DFT results

Within optB88-vdW, AuBiS (space group P1, #1) is found to have a volume of 27.9 Å³/atom.
Within MACE-MPA-0 (machine-learned potential), Zr₃PtGa₅ (space group P6̄2m, #189) is found to have a formation energy of -0.69 eV/atom.
VAu₃ (space group Pm3̄m, #221) (in the VRh₃ lattice) was studied in r²SCAN, where its bulk modulus equals 460 GPa.
Ga₅Al₂P₄Sb₃ (space group R3m, #160) (biaxial ε_∥ = -1.2%, (101̄0) plane) was studied in r²SCAN, where its volume equals 23.6 Å³/atom.
SbNiF₆ (space group R3̄, #148) was studied in GGA-PBEsol, where its density of states within about 0.2 eV of the Fermi level equals 0.265 states/eV per atom, its spin polarisation near the Fermi level equals -76.35 % and its largest spin moment on one atom equals 1.416 μB.
Within rVV10, C₂H₈FNOGe (space group P1̄, #2) (under an applied pressure of 4.5 GPa) is found to have a volume of 7.7 Å³/atom.
Within GGA-PBEsol, La₆In₂N (space group Fm3̄m, #225) is found to have a formation energy of -0.61 eV/atom.
Within rVV10, HfZrPtS6 (space group Cm) is found to have a volume of 21.7 Å³/atom.
HfPt₈ (space group I4/mmm, #139) was studied in LDA, where its density of states within about 0.2 eV of the Fermi level equals 0.935 states/eV per atom.
InBN₂ (space group R3m, #160) was studied in GGA-PBEsol (remark: doubtful), where its static dielectric constant equals 31.7.
Au₆Al (space group R3̄, #148) (under an applied pressure of 15 GPa) was studied in GGA-PBEsol, where its volume equals 15.8 Å³/atom.
TiV₃Si₂C₆ (space group P3m1, #156) was studied in BEEF-vdW, where its volume equals 11.5 Å³/atom.
In the lab, TiRh (phase not stated) shows a formation enthalpy of -143 kJ/mol (calorimetry at 1400 K, high-temperature mixing calorimetry). TiRh (space group Pmma, #51) was studied in optB88-vdW (remark: doubtful: it includes the strain energy of another functional's geometry), where its formation energy equals -0.77 eV/atom.
Within rSCAN, Y₂CoNi (space group P4/mmm, #123) (remark: doubtful: it includes the strain energy of another functional's geometry) is found to have a formation energy of -0.26 eV/atom.
Experimentally, NaGaO2 (Pna21) has a volume of 13.12 Å³/atom (diffraction). Within PET-MAD-S 1.6 (machine-learned potential), NaGaO2 (space group P63/mmc) is found to have a volume of 12.3 Å³/atom.
Within r²SCAN, Ca₂Ir₄ZnSi₃ (space group P4̄m2, #115) is found to have a volume of 16.9 Å³/atom.
Rb₂AgCrI₆ (space group P3̄m1, #164) (in the ferromagnetic phase) was studied in LAK, where its largest spin moment on one atom equals 3.193 μB.
Within GGA-PBEsol, La2Zr2O7 (space group Fd-3m) (+1.2% biaxial strain in the (111) plane) is found to have an electron effective mass of 0.98 m_e.
TiTaGe (space group I4/mmm, #139) was studied in SevenNet-0 (machine-learned potential), where its bulk modulus equals 161 GPa.
Within GGA-PBEsol, CrV2WN4 (space group P-6m2) is found to have a density of states within about 0.2 eV of the Fermi level of 0.535 states/eV per atom.
Within r²SCAN, Mo₅Ge (space group Cmmm, #65) is found to have a theoretical band gap of 0.00 eV.
Mo2IrAg2Pt3 (space group Pmm2) (-1% uniaxial strain along [001]) was studied in HSE06, where its density of states within about 0.2 eV of the Fermi level equals 0.682 states/eV per atom, its energy relative to the unstrained cell equals 1.237 meV/atom and its uniaxial stress, positive in tension equals -2.548 GPa.
Pt₃PdSe₈ (space group R3̄m, #166) (in the Pt₃PdS₈ lattice) was studied in r2SCAN+D3(BJ), where its density of states within about 0.4 eV of the Fermi level equals 0.254 states/eV per atom.
Within BEEF-vdW, NpO₂F₂ (space group R3̄m, #166) (uniaxial strain ∥ [112̄0]: +3%, transverse dimensions constant) is found to have a magnetic moment of 0.20 μB/atom.